Calculated properties

Within SevenNet-0 (machine-learned potential), titanite-type CaGe2O5 in C2/c (+1% biaxial strain in the (001) plane) is found to have a strain energy Es of 1.651 meV atom⁻¹ and an average in-plane stress (tensile positive) of 2.202 GPa.
Within DFT-PBEsol, Na2LiO3 in Cm is found to have a low-frequency dielectric constant of 5.6.
Within DFT-HSE06, Cd2BeS2Te in P3m1 is found to have a calculated minimum direct energy gap of 0.814 eV.
Pd4CuIn in P3m1, no. 156 (on the lattice of Ag4CuIn) was studied in PBEsol+DMFT, where its maximum dynamically screened moment of a d shell in the paramagnetic state equals 0.126 μB, its maximum equal-time d-shell moment equals 0.663 μB and its quasiparticle mass enhancement equals 1.165.
NbAs in P4/nmm was studied in DFT-HSE06, where its cell volume per atom equals 17.0 Å^3/atom. As measured, NbAs (I41md) has a volume of 17.39 Å³/atom (diffraction).
HfRhPdCu in Pmmm, no. 47 was studied in DFT-PBEsol, where its bulk elastic modulus equals 203 GPa.
Cs4Br2IClF4 in Amm2 was studied in DFT-HSE06, where its mean nearest-neighbour distance of I equals 2.369 Å.
WPt5 in P-62m, no. 189 (+3% uniaxial strain along [1-100]) was studied in DFT-r2SCAN, where its DOS near EF (about ±0.2 eV) equals 1.016 states/eV per atom, its strain energy Es equals 9.719 meV atom⁻¹ and its uniaxial stress (tension positive) equals 6.296 GPa.
Within rev-vdW-DF2, Ta10CoIr in C2/m, no. 12 is found to have a DOS near EF (about ±0.4 eV) of 0.770 states/eV per atom, a DOS spin polarization near EF of 2.42 % and a highest spin moment of any atom of 0.683 μB.
Within DFT-r2SCAN, PtSn in P6_3/mmc, no. 194 (on the lattice of TiSn) is found to have a mean nearest-neighbour distance of 2.813 Å and an average Pt-site bond length (6 nearest neighbors) of 2.813 Å.
Within DFT-HSE06, C15 Be2Cu is found to have a DOS near EF (about ±0.2 eV) of 0.139 states/eV per atom.
Within SCAN, Rh2PtIn in I4/mmm, no. 139 is found to have a DOS near EF (about ±0.2 eV) of 1.259 states/eV per atom and an average vF of 2.212 10⁵ m/s.
Within DFT-PBEsol, NbZrTi2N4 in Pmm2, no. 25 (on the lattice of HfZrTi2N4) is found to have an intrinsic resistivity at 300 K of 24.6 μΩ·cm.
ZnTlInSnP4 in I-4, no. 82 was studied in PBEsol+D3(BJ), where its formation enthalpy equals -0.05 eV atom⁻¹.
Within HISS, c-BAs is found to have a cell volume per atom of 13.4 Å^3/atom. As measured, BAs (F-43m) has a volume of 13.63 Å³/atom (diffraction).
Within LAK, Zn3SSeTe in Imm2, no. 44 is found to have a calculated Eg of 1.96 eV.
Within DFT-HSE06, Zn3S2Te in P3m1 (-0.5% biaxial strain in the (0001) plane) is found to have a calculated Eg of 1.24 eV.
Within DFT (LDA), RbTlS in R3m, no. 160 is found to have a formation enthalpy of -0.78 eV atom⁻¹.
BaSrAg2Ge6 in Amm2, no. 38 was studied in WC, where its formation enthalpy equals -0.37 eV atom⁻¹.
Hg2Cd3S2Te3 in R3m, no. 160 was studied in DFT-PBEsol, where its formation enthalpy equals -0.31 eV atom⁻¹.
K3ClBr2 in P-3m1, no. 164 was studied in DFT-r2SCAN, where its cell volume per atom equals 34.4 Å^3/atom.
RbFeO6Cl in P312, no. 149 was studied in MACE-MPA-0 (machine-learned potential) (remark: without LO-TO splitting), where its highest Γ-point phonon frequency equals 609 1/cm.
LiZn2GaS4 in I-42m, no. 121 was studied in DFT-HSE06, where its cell volume per atom equals 19.9 Å^3/atom.
Cs4Na2AsP in P-6m2, no. 187 was studied in PBEsol+D3(BJ) (remark: doubtful: it includes the strain energy of another functional's geometry), where its formation enthalpy equals -0.45 eV atom⁻¹.